Simulation summary

1. BaMn3O4 (Pmn21): r2SCAN+U density ρ 4.93 g cm⁻³, E_hull (compound itself excluded from the hull) 51 meV/atom
2. Ba3FeS5 (P-6): r2SCAN+rVV10 largest atom-resolved magnetic moment 3.65 μ_B, saturation magnetic polarisation Js 0.00 T
3. NbMoH2 (Pmna), ISPIN = 1: DFT (r2SCAN) atomic volume 9.8 A^3/atom
4. Nd2SbO2 (I4/mmm): DFT (r2SCAN) formation energy -2.87 eV per atom
5. BiOs2O6 (P-31m): the learned potential PET-MAD, at its own relaxed structure and not DFT's MLIP-relaxed volume 12.78 A^3/atom, formation energy from geometry optimization with a machine learning interatomic potential alone -1.052 eV per atom, MLIP E_hull (MLIP-relaxed structure) 158 meV/atom
6. CsAu2Sb (P4/nmm): r2SCAN+rVV10 magnetic moment 0.00 μ_B/atom
7. AsTeCl (Amm2): r2SCAN+D4 formation energy -0.26 eV per atom
8. BaLaMgTaO6 (F-43m): hybrid DFT (HSE06) formation energy -3.14 eV per atom
9. trippkeite (copper(II) metaarsenite): DFT (r2SCAN) current spin polarization P (maximized over direction) 0.0 %, maximal altermagnetic spin-splitting energy 0.00 eV, avg. altermagnetic splitting ΔE_avg 0.000 eV, energy gain of the most stable altermagnetic configuration over the lowest non-altermagnetic one -2.0 meV per magnetic atom
10. B2 HfIr (Pm-3m): DFT (r2SCAN) E_hull (compound itself excluded from the hull) 125 meV/atom
11. ScHf3Te2 (C2/m): r2SCAN+rVV10 atomic volume 24.5 A^3/atom
12. LiVN2 (I-42d): hybrid DFT (HSE06) calculated electronic band gap 2.26 eV
13. strontium hafnate (SrHfO3) (Cmcm): DFT (r2SCAN) calculated minimum direct band gap 3.77 eV; vs lab value: SrHfO3 (Pnma): band gap 6.1 eV (film, spectroscopic ellipsometry)
14. Ba2ZnUO6 (Fm-3m): DFT (r2SCAN) calculated electronic band gap 1.95 eV
15. ZrI2Cl2 (P2/m): DFT (PBE) density ρ 3.28 g cm⁻³, E_hull (compound itself excluded from the hull) 91 meV/atom, cohesive energy of the solid 3.65 eV per atom
16. CsAg2F5 (C2/c): r2SCAN+rVV10 density ρ 5.17 g cm⁻³, E_hull (compound itself excluded from the hull) 48 meV/atom, cohesive energy of the solid 3.23 eV per atom
17. Mg2Ti2NbN5 (I41/a): DFT (r2SCAN) elastic shear modulus 177 GPa, E 427 GPa
18. Fe2CoRh (Fm-3m): DFT (r2SCAN) lowest plasma frequency ωp along any direction 6.46 eV, plasma frequency maximized over polarization directions 6.46 eV, rms Fermi velocity 5.59 10⁵ m/s, ρ0λ 8.8 10⁻¹⁶ Ω m², ρλ along the best axis 8.8 10⁻¹⁶ Ω m², product of bulk resistivity and mean free path along the least favourable axis 8.8 10⁻¹⁶ Ω m²
19. lithium ytterbium oxide (LiYbO2) (I41/amd): hybrid DFT (HSE06) calculated minimum direct band gap 5.11 eV
20. CsBiTe2 (P63/mmc): r2SCAN+rVV10 formation energy -0.74 eV per atom
21. LiFeAs2O7 (C2): r2SCAN+U atomic volume 11.7 A^3/atom
22. KCo2O3 (Cm): r2SCAN+U+rVV10 formation energy -1.30 eV per atom
23. NH4PBr4 (C2/m): r2SCAN+D4 atomic volume 21.1 A^3/atom
24. Na2CaC4 (P-4m2): DFT (r2SCAN) density ρ 1.31 g cm⁻³, E_hull (compound itself excluded from the hull) 301 meV/atom
25. TmAg4Ga (P63mc): DFT (r2SCAN) formation energy -0.23 eV per atom
26. Cs2NiPdF6 (P4/mmm), transition: Néel: r2SCAN+U fit to orders Curie-Weiss temperature from energy mapping -672 K
27. RbCuS (P42/m): DFT (r2SCAN) magnetic moment 0.00 μ_B/atom
28. Rb2NaCrS4 (Fddd): DFT (r2SCAN) atomic volume 30.5 A^3/atom
29. LaNi4Ga (Cmmm): DFT (r2SCAN) magnetic moment 0.00 μ_B/atom
30. Rh2SbTe2 (C2/m): r2SCAN+rVV10 formation energy -0.48 eV per atom
31. MnCu2 (Fd-3m): DFT (PBE) density ρ 7.70 g cm⁻³, E_hull (compound itself excluded from the hull) 128 meV/atom, cohesive energy of the solid 3.53 eV per atom, electronic density of states at the Fermi level N(EF) 0.63 per eV per atom
32. CoThI4Br2 (C2): r2SCAN+U formation energy -1.14 eV per atom